According to PET-MAD-S 1.6+D3(BJ) (machine-learned potential), orthorhombic Al4As4GaSb (space group #44) (remark: without LO-TO splitting) has a maximum zone-center phonon frequency (no LO-TO splitting) of 388 cm⁻¹. According to SG4, tetragonal Pt2SSe (space group #115) (uniaxial strain ε = -1% along [110]) (remark: without LO-TO splitting) has a maximum zone-center phonon frequency (no LO-TO splitting) of 434 cm⁻¹. At the PET-MAD-S 1.6 (machine-learned potential) level, monoclinic Hg2Se3TeZn2 (space group #8) (+1.2% equibiaxial strain in (001)) (remark: without LO-TO splitting) shows a maximum zone-center phonon frequency (no LO-TO splitting) of 206 cm⁻¹. According to PET-MAD-S 1.6+D3(BJ) (machine-learned potential), HgB2C8N8 (space group P-3m1) (+3% biaxial strain in the (0001) plane, other dimensions held) (remark: without LO-TO splitting) has a maximum zone-center phonon frequency (no LO-TO splitting) of 2195 cm⁻¹. According to r2SCAN, rhombohedral SSr2Te (space group #160) (remark: without LO-TO splitting) has a maximum zone-center phonon frequency (no LO-TO splitting) of 202 cm⁻¹. At the SevenNet-0 (machine-learned potential) level, tetragonal AgGaPdPt (space group #139) (remark: without LO-TO splitting) shows a maximum zone-center phonon frequency (no LO-TO splitting) of 209 cm⁻¹. According to HSE06, tetragonal AgLa2 (space group #123) (remark: without LO-TO splitting) has a maximum zone-center phonon frequency (no LO-TO splitting) of 97 cm⁻¹. At the HISS level, MgNb2Rh3 (space group P4/mmm) (remark: without LO-TO splitting) shows a maximum zone-center phonon frequency (no LO-TO splitting) of 308 cm⁻¹. At the PBEsol level, wurtzite magnesium selenide (remark: without LO-TO splitting) shows a maximum zone-center phonon frequency (no LO-TO splitting) of 289 cm⁻¹. At the r2SCAN level, tetragonal Hf2PdSb3 (space group #115) (remark: without LO-TO splitting) shows a maximum zone-center phonon frequency (no LO-TO splitting) of 173 cm⁻¹. According to HSE06, trigonal Ga2GeRh2 (space group #164) (lattice fixed to that of Co2Ga2Ge) (remark: without LO-TO splitting) has a maximum zone-center phonon frequency (no LO-TO splitting) of 333 cm⁻¹. At the PBEsol level, tetragonal AgAlCuPt (space group #131) (remark: without LO-TO splitting) shows a maximum zone-center phonon frequency (no LO-TO splitting) of 309 cm⁻¹. At the PET-OMAD-S (machine-learned potential) level, ZrSi2C3 (space group P3m1) (remark: without LO-TO splitting) shows a maximum zone-center phonon frequency (no LO-TO splitting) of 877 cm⁻¹. At the PBEsol level, monoclinic GeO8P2Sr (space group #12) (uniaxial strain ε = +0.5% along [010]) (remark: without LO-TO splitting) shows a maximum zone-center phonon frequency (no LO-TO splitting) of 1178 cm⁻¹. According to PBEsol, orthorhombic AlCuGaHf (space group #47) (remark: without LO-TO splitting) has a maximum zone-center phonon frequency (no LO-TO splitting) of 329 cm⁻¹. At the PBE0 level, hexagonal Al4C4Si (uniaxial strain ε = +2% along [1-100]) (remark: without LO-TO splitting) shows a maximum zone-center phonon frequency (no LO-TO splitting) of 933 cm⁻¹. At the PBEsol level, orthorhombic Al3Hf2Pt (space group #65) (remark: without LO-TO splitting) shows a maximum zone-center phonon frequency (no LO-TO splitting) of 318 cm⁻¹. At the r2SCAN+rVV10 level, Ge3S2Se3Te (space group P3m1) (on the lattice of Hf3S2Se3Te) (remark: without LO-TO splitting) shows a maximum zone-center phonon frequency (no LO-TO splitting) of 321 cm⁻¹. According to HSE06+D3, monoclinic ClGaTe (space group #11) (remark: without LO-TO splitting) has a maximum zone-center phonon frequency (no LO-TO splitting) of 402 cm⁻¹. At the PBEsol level, cubic Nb4Rh4SbSn3 (space group #215) (+1% equibiaxial strain in (111)) (remark: without LO-TO splitting) shows a maximum zone-center phonon frequency (no LO-TO splitting) of 223 cm⁻¹. At the r2SCAN level, monoclinic GeSi3 (space group #12) (remark: without LO-TO splitting) shows a maximum zone-center phonon frequency (no LO-TO splitting) of 507 cm⁻¹. In the lab, Si0.75Ge0.25 (diamond-type random alloy, Fd-3m) shows a highest zone-centre phonon of 502 cm⁻¹ (film, 300 K, Raman scattering). According to rev-vdW-DF2, tetragonal C2CuNa (space group #123) (remark: without LO-TO splitting) has a maximum zone-center phonon frequency (no LO-TO splitting) of 1961 cm⁻¹. At the PBEsol level, monoclinic InLiSe3Zr (space group #11) (remark: without LO-TO splitting) shows a maximum zone-center phonon frequency (no LO-TO splitting) of 431 cm⁻¹. At the PBEsol level, trigonal AlBGaP3 (space group #156) (remark: without LO-TO splitting) shows a maximum zone-center phonon frequency (no LO-TO splitting) of 705 cm⁻¹. At the PBEsol level, hexagonal AlCuZr (space group #194) (remark: without LO-TO splitting) shows a maximum zone-center phonon frequency (no LO-TO splitting) of 350 cm⁻¹. According to MACE-MPA-0 (machine-learned potential), monoclinic AlAsO4 (aluminum arsenate) (space group #4) (lattice fixed to that of AlPO4) (remark: without LO-TO splitting) has a maximum zone-center phonon frequency (no LO-TO splitting) of 1071 cm⁻¹. At the PET-MAD-S 1.6 (machine-learned potential) level, BaPdAlIn (space group R3m) (remark: without LO-TO splitting) shows a maximum zone-center phonon frequency (no LO-TO splitting) of 263 cm⁻¹. At the r2SCAN level, monoclinic AlNaS2 (space group #15) (lattice fixed to that of InAlS2) (remark: without LO-TO splitting) shows a maximum zone-center phonon frequency (no LO-TO splitting) of 514 cm⁻¹. According to PBEsol, orthorhombic Ca2N3Sc (space group #71) (remark: without LO-TO splitting) has a maximum zone-center phonon frequency (no LO-TO splitting) of 448 cm⁻¹. According to PBEsol, Ca2IrCuN2 (space group Pmmm) (remark: without LO-TO splitting) has a maximum zone-center phonon frequency (no LO-TO splitting) of 949 cm⁻¹. At the PET-OMat-S (machine-learned potential) level, orthorhombic C3GeSi3Sn (space group #38) (remark: without LO-TO splitting) shows a maximum zone-center phonon frequency (no LO-TO splitting) of 755 cm⁻¹. According to MACE-MPA-0 (machine-learned potential), tetragonal Au2MgMnN2Ni4 (space group #139) (-1% equibiaxial strain in (100)) (remark: not the ground state; without LO-TO splitting) has a maximum zone-center phonon frequency (no LO-TO splitting) of 556 cm⁻¹.